Calculated properties

Compound, Space group, Functional, Formation energy per atom [eV atom⁻¹], measured
IrTe6Br3, R-3c, r2SCAN+D4, -0.28, -
NaEuOs4P4, P4/mmm, r²SCAN, -0.60, -
Y3PdAl5, P-62m, r²SCAN, -0.71, -
Rb4Sn9, I4mm, PBE, -0.23, -
K4CuF6, I4/mmm, r²SCAN, -2.67, -
Fe2NiP, I-4, r²SCAN, -0.31, -
FeO, C2/c, r2SCAN+U, -1.43, "FeO (Fm-3m): formation enthalpy = -272 kJ/mol (powder, tabulated thermochemical value)"
U2N2Se, P-3m1, PBE, -1.46, -
Li7VF9, Cm, r2SCAN+U, -3.10, -
ScPt2Be3, P6/mmm, r²SCAN, -0.79, -
ScHfNb2CN3, P3m1, r²SCAN, -1.58, -
LiRuGe, P-3m1, r²SCAN, -0.28, -
NaMnO4, Cmcm, PBE, -1.49, -
AgY2MnO6, P21/c, PBE, -2.27, -
β-WB, -, PBE, -0.36, "WB (α, tetragonal Bg α-MoB-type, I41/amd): formation enthalpy = -63 kJ/mol (298 K)"
CaZrTeO6, P321, r²SCAN, -2.52, -
Ra2HfWO6, P4/mbm, r2SCAN+U, -3.08, -
NaCaPt2As2, Pmc21, r²SCAN, -0.84, -
Li3PtPb, R3m, r²SCAN, -0.47, -
CuInF6, P312, r²SCAN, -2.21, -
CaRu2Ge2, I4/mmm, PBE, -0.49, -
NaLi3(SO4)2, P-3, r²SCAN, -2.00, -
Ca2CoGaO5, P1, r2SCAN+U, -2.43, -
CuScTi2S6, R-3, r2SCAN+rVV10, -1.49, -